Computed values

AlB2-type HoB<sub>2</sub> | vdW-DF-cx | E<sub>form</sub>: -0.7 eV atom⁻¹
orthorhombic Rb<sub>2</sub>CuCl<sub>4</sub> [Cmce, #64] | rVV10 | calculated energy band gap: 0.1 eV
monoclinic Ba(IO<sub>3</sub>)<sub>2</sub>·H<sub>2</sub>O [C2/c, #15] | rVV10 | cell length a: 13.238 angstrom | unit-cell parameter b: 7.991 angstrom | c-axis lattice parameter: 9.045 angstrom | beta: 131.11 deg; vs experiment: b = 7.981 Å (single crystal, 295 K, single-crystal X-ray diffraction, on the paper's own axes)
cervantite (SbO<sub>2</sub>) | vdW-DF3-opt2 | E<sub>form</sub>: -1.5 eV atom⁻¹; vs experiment: formation enthalpy = -214 kcal/mol for Sb2O4, or -1.55 eV/atom (orthorhombic, 298 K)
cubic GdB<sub>6</sub> [Pm-3m, #221] | HSEsol | G<sub>iso</sub>: 102 GPa | E<sub>iso</sub>: 260 GPa | Poisson's ratio (polycrystalline average): 0.267 | c<sub>11</sub>: 502 GPa | c<sub>12</sub>: 27.8 GPa | c<sub>13</sub>: 27.8 GPa; vs experiment: Young's modulus = 209 GPa (polycrystal, 96.7% dense), C11 = 467 GPa (single crystal, 200 K, ultrasonic), C12 = 51 GPa (single crystal, 200 K, ultrasonic)
orthorhombic TlPbI<sub>3</sub> [Cmcm, #63] | OFR2 | calculated energy band gap: 2.2 eV; vs experiment: band gap = 2.25 eV (single crystal)
BiO(IO3) [Pca21] | r2SCAN meta-GGA | E<sub>form</sub>: -0.8 eV atom⁻¹
Cs2HfF6 [P-3m1] | rev-vdW-DF2 | cell length a: 6.376 angstrom | c-axis lattice parameter: 4.982 angstrom; vs experiment: a = 6.39, c = 5 Å (diffraction)
tetragonal RbSn<sub>2</sub>Br<sub>5</sub> [I4/mcm, #140] | AM05 | E<sub>form</sub>: -1.0 eV atom⁻¹
marcasite-type FeSe<sub>2</sub> | B3LYP | calculated energy band gap: 2.4 eV; vs experiment: band gap = 0.9 eV
trigonal CoBr<sub>2</sub> [P-3m1, #164] | BEEF-vdW, Reuss's bound, as under hydrostatic pressure | bulk modulus: 13 GPa; vs experiment: bulk modulus = 24.9 GPa
CdSnP<sub>2</sub> chalcopyrite | BLYP | average volume per atom: 28 Å³/atom
L21 Ni<sub>2</sub>VGa | OFR2 | average volume per atom: 12 Å³/atom; vs experiment: volume = 12.23 Å³/atom (diffraction)
hexagonal NbCo<sub>3</sub> [P6<sub>3</sub>mc, #186] | GGA-PBE | cell length a: 4.710 angstrom | c-axis lattice parameter: 15.453 angstrom
orthorhombic Ca<sub>2</sub>Ge [Pnma, #62], r2SCAN-optimized structure | G0W0@r2SCAN, plus r2SCAN's shift by spin-orbit coupling | calculated energy band gap: 0.9 eV
L12 NbRh<sub>3</sub> | BEEF-vdW | c<sub>33</sub>: 377 GPa | c<sub>44</sub>: 174 GPa | c<sub>66</sub>: 174 GPa
Th3Si2 [P4/mbm] | vdW-DF-cx | cell length a: 7.791 angstrom | c-axis lattice parameter: 4.117 angstrom; vs experiment: a = 7.835, c = 4.154 Å (tetragonal)
orthorhombic BaTi<sub>4</sub>O<sub>9</sub> [Pmmn, #59] | DFT-LDA | ε<sub>∞</sub>: 5.79
Cs3Cu2I5 [Pnma] | HSE06+D3 | E<sub>form</sub>: -1.2 eV atom⁻¹
grossular garnet Ca<sub>3</sub>Al<sub>2</sub>Si<sub>3</sub>O<sub>12</sub> | r2SCAN+D4 | G<sub>iso</sub>: 110 GPa | E<sub>iso</sub>: 273 GPa | Poisson's ratio (polycrystalline average): 0.238 | c<sub>11</sub>: 332 GPa | c<sub>12</sub>: 94.9 GPa | c<sub>13</sub>: 94.9 GPa; vs experiment: shear modulus = 104 GPa (garnet), Poisson's ratio = 0.24 (grossular), C11 = 321.7 GPa (grossular, garnet, single crystal, 298 K, 99 mol% grossular), C12 = 92.2 GPa (grossular garnet, single crystal, 300 K)
orthorhombic CaZn<sub>2</sub> [Imma, #74] | BEEF-vdW | cell length a: 4.617 angstrom | unit-cell parameter b: 7.429 angstrom | c-axis lattice parameter: 7.687 angstrom; vs experiment: a = 4.591, b = 7.337, c = 7.667 Å (on the paper's own axes)
nickelphosphide (Ni<sub>3</sub>P) | RPBE | G<sub>iso</sub>: 53.5 GPa | E<sub>iso</sub>: 147 GPa | Poisson's ratio (polycrystalline average): 0.369 | c<sub>11</sub>: 241 GPa | c<sub>12</sub>: 165 GPa | c<sub>13</sub>: 153 GPa
tetragonal BiOBr [P4/nmm] | revPBE+D3 (remark: the highest polar mode's) | TO phonon frequency at Γ: 450 cm^-1
Y<sub>2</sub>C electride | GGA-PBEsol | average volume per atom: 22 Å³/atom; vs experiment: volume = 22.71 Å³/atom (diffraction)